Simulation summary

As measured, InP (P63mc) has a band gap of 1.42 eV (nanostructure, 300 K, photoluminescence). HSE06 predicts that wurtzite InP (biaxially strained by -1.5% in the (101̄0) plane) has a calculated band gap of 1.5 eV.

HISS gives Nb₂O₂IBr₃ (P1) (uniaxially strained by +3% along [010], zero transverse strain) a calculated band gap of 2.1 eV.

HSEsol gives TiCu₄Al (Cmmm) a calculated band gap of 0.0 eV.

HSEsol predicts that half-Heusler ScAuSn (F4̄3m) (-1% [001] uniaxial strain) has a calculated band gap of 0.2 eV.

rSCAN gives KAuC₂ (P4/mmm) a calculated band gap of 2.0 eV.

BEEF-vdW gives Ag₂HgSnS₃Se (Cm) (+2% [010] uniaxial strain) a calculated band gap of 0.0 eV.

HISS predicts that Mg3GeSe4 (I-42m) (on the lattice of Mg3SnSe4) has a calculated band gap of 2.0 eV.

HSE06 gives Cu₂HgGeTe₂SSe (Cm) (remark: doubtful) a calculated band gap of 0.5 eV.

r2SCAN predicts that Ir₂MnGa (P4/mmm) has a calculated band gap of 0.0 eV.

DD-RSH-CAM gives Mg₂PbSiPAs₃ (P1) a calculated band gap of 1.3 eV.

r2SCAN gives Cu₂In₂S₃O (Cm) a calculated band gap of 0.5 eV.

LDA (VWN) gives Ca4La2AlInO2 (I4/mmm) a calculated band gap of 0.0 eV.